{"formula": "CsYTe3O8", "sg": "R-3, #148", "xc": "r2SCAN0", "lattice constant a [Å]": 7.272, "lattice constant c [Å]": 29.021, "measured": "a = 7.377, c = 28.933 Å (298 K, diffraction)"}
{"formula": "CoGa3", "sg": "P4_2/mnm, #136", "xc": "DFT-PBE", "lattice constant a [Å]": 6.266, "lattice constant c [Å]": 6.481, "measured": "a = 6.26, c = 6.48 Å (CoGa3 type, tP16)"}
{"formula": "Ba4Cu3Ge20", "sg": "Pm-3n, #223", "xc": "r2SCAN+D3", "longitudinal speed of sound [km/s]": 4.32, "transverse speed of sound [km/s]": 2.37, "Debye temperature [K]": 279, "measured": "Debye temperature = 258 K (clathrate, single crystal, single-crystal X-ray diffraction)"}
{"formula": "delafossite AgInO2", "xc": "optB88-vdW", "formation energy [eV/atom]": -1.21}
{"formula": "Cs2ZnGe3Te8", "sg": "P212121", "xc": "optB88-vdW", "volume [Å³/atom]": 36.7, "measured": "volume = 35.86 Å³/atom (293 K, diffraction)"}
{"formula": "RbAg2SbS4", "sg": "P3_221, #154", "xc": "HSE06+D3", "volume [Å³/atom]": 25.6, "measured": "volume = 26.49 Å³/atom (diffraction)"}
{"formula": "rhombohedral Bi2Te3", "case": "geometry from r2SCAN plus rVV10 nonlocal correlation", "xc": "QSGW", "calculated least direct gap [eV]": 0.95, "measured": "smallest direct gap = 0.18 eV"}
{"formula": "KTaO3", "sg": "Pm-3m, #221", "xc": "DFT-HSE06", "Debye temperature [K]": 625, "measured": "Debye temperature = 594 K (cubic perovskite, from elastic constants, low-temperature limit)"}
{"formula": "MoBr3", "sg": "Pmmn, #59", "xc": "vdW-DF2", "formation energy [eV/atom]": -0.64, "measured": "MoBr3 (phase not stated): formation enthalpy = -284 kJ/mol (298 K)"}
{"formula": "n = 2 Ruddlesden–Popper Sr3Ti2O7", "xc": "optB88-vdW", "volume [Å³/atom]": 13.0, "measured": "volume = 12.92 Å³/atom (diffraction)"}
{"formula": "cubic ZrO2", "sg": "Fm-3m, #225", "xc": "r2SCAN0", "formation energy [eV/atom]": -3.78, "measured": "ZrO2 (phase not stated): formation enthalpy = -258.2 kcal/mol (298 K)"}
{"formula": "Li2PbGeS4", "sg": "I-42m, #121", "xc": "vdW-DF3-opt2", "volume [Å³/atom]": 20.7}
{"formula": "cubic Laves phase ZrFe2", "xc": "DFT (LDA)", "bulk modulus [GPa]": 206, "measured": "bulk modulus = 148.2 GPa (C15 Laves, polycrystal, corrected for porosity, ultrasonic pulse-echo)"}
{"formula": "CoP3", "sg": "Im-3", "xc": "HSE06+D3", "isotropic shear modulus [GPa]": 142, "isotropic Young's modulus [GPa]": 335, "isotropic Poisson's ratio": 0.182, "elastic constant C11 [GPa]": 378, "elastic constant C12 [GPa]": 74.4, "elastic constant C13 [GPa]": 74.4}
{"formula": "EuBiW2O9", "sg": "Pnma, #62", "xc": "DFT-PBEsol", "spin moment of Eu [μB]": 5.95}
{"formula": "Rh2TiSn", "sg": "I4/mmm, #139", "xc": "DFT-PBE", "formation energy [eV/atom]": -0.72}